compound  space group  system  method  remark  maximum zone-center phonon frequency (no LO-TO splitting) [cm-1]  measured
SnAg4Au  C2/m  -  HSE06 hybrid DFT  without LO-TO splitting  149  -
Zn7S4Se3  R3m  -  PET-OMat-S (machine-learned potential)  without LO-TO splitting  320  -
TiZn6O8  Fm-3m  +0.75% uniaxial deformation along [111]  DFT (PBEsol)  without LO-TO splitting  610  -
SnCa3F2  Cmcm  -  HSE06 hybrid DFT  without LO-TO splitting  399  -
AgY4La  P4/mmm  -  HSE06 hybrid DFT  without LO-TO splitting  121  -
ScInN2  Pmn21  -  r2SCAN meta-GGA  without LO-TO splitting  626  -
ordered Cd0.25Zn0.75S0.75Se0.25  R3m  [0001], [11-20] shear strain component = +3%  HSE06 hybrid DFT  without LO-TO splitting  336  -
Ti2As  I4/mmm  -  PET-OMat-S (machine-learned potential)  without LO-TO splitting  363  -
CrNb8  I4/mmm  -  SevenNet-0 (machine-learned potential)  without LO-TO splitting  186  -
Ga2MgSe4  P-42m  -  PET-OMat-S (machine-learned potential)  without LO-TO splitting  284  -
ZnAuHfMg  F-43m  -  PBEsol+SOC  without LO-TO splitting  253  -
alpha-PbO  P4/nmm  -0.8% uniaxial deformation along [100]  r2SCAN+rVV10  without LO-TO splitting  422  -
Ca2RhPt3  R-3m  +6.75% shear strain between [1-100] and [0001]  HSE06 hybrid DFT  without LO-TO splitting  248  -
Zr4CN  Cmmm  (010) in-plane biaxial strain of -2%  PET-OMAD-S (machine-learned potential)  without LO-TO splitting  646  -
RhRbCs2F6  R-3  -  r2SCAN meta-GGA  doubtful; without LO-TO splitting  541  -
ordered Mg0.5Hg0.5S0.25Se0.75  P3m1  (10-10) in-plane biaxial strain of -2%  HSE06 hybrid DFT  without LO-TO splitting  355  -
Al3Cu2  P-3m1  -  r2SCAN meta-GGA  without LO-TO splitting  360  -
Mo2PtNi  I4/mmm  -  PET-OMat-S (machine-learned potential)  without LO-TO splitting  221  -
Zn2SiO4  Pbam  -  rigid-ion Morse (force field)  without LO-TO splitting  902  -
ordered Zr0.5Ti1.5OS  P3m1  -  DFT (PBEsol)  without LO-TO splitting  458  -
MnPtNi2  P4/mmm  lattice parameters set to Ni2PtPd values  SOGGA  without LO-TO splitting  250  -
Ta2MgO5  Cmcm  -  CHGNet 0.3.0 (machine-learned potential)  doubtful: it relaxed to a cell whose proportions differ from the given one's by over 8%; without LO-TO splitting  804  -
Hf2Ge  I4/mcm  [001], [110] shear strain component = +1.5%  r2SCAN meta-GGA  without LO-TO splitting  251  -
Li5HF4  R-3m  +2% biaxial strain in the (0001) plane  DFT (PBEsol)  without LO-TO splitting  1056  -
hcp Ru  P63/mmc  +3% uniaxial strain along [11-20]  vdW-DF3-opt2  without LO-TO splitting  261  -
MoTa2Zr  P4/mmm  -  EAM (force field)  doubtful: it relaxed to a cell whose proportions differ from the given one's by over 8%; without LO-TO splitting  200  -
TiCaF6  Fm-3m  -  r2SCAN meta-GGA  without LO-TO splitting  655  -
NbNi3  Pm-3m  -  r2SCAN meta-GGA  without LO-TO splitting  241  -
AgRbC2  P4/mmm  -  PBE0  without LO-TO splitting  2053  highest zone-centre phonon 1961 cm⁻¹ (powder, Raman)
ordered Ba0.25Ca0.75Te  Pm-3m  -  MACE-MPA-0 (machine-learned potential)  without LO-TO splitting  138  -
Hf3S3Se2Te  R3  -  HSE06+D3(BJ)  without LO-TO splitting  310  -
orthorhombic SiS2  Ibam  -  PET-OMAD-S+D3(BJ) (machine-learned potential)  without LO-TO splitting  615  highest zone-centre phonon 630 cm⁻¹ (bulk chain structure of edge-sharing tetrahedra, Raman)